formula  symmetry  case  experiment  method  remark  atomic volume [Å³ per atom]
Pb3Zn3SeTe5  Cm  -  -  MACE-MPA-0 (machine-learned potential)  doubtful: it relaxed to a cell whose proportions differ from the given one's by over 8%  35.8
LaGa2  P6/mmm  -3.6% biaxial strain in the (11-20) plane  unstrained LaGa2 (P6/mmm): volume = 23.79 Å³/atom (diffraction)  PET-MAD-S 1.6 (machine-learned potential)  -  22.4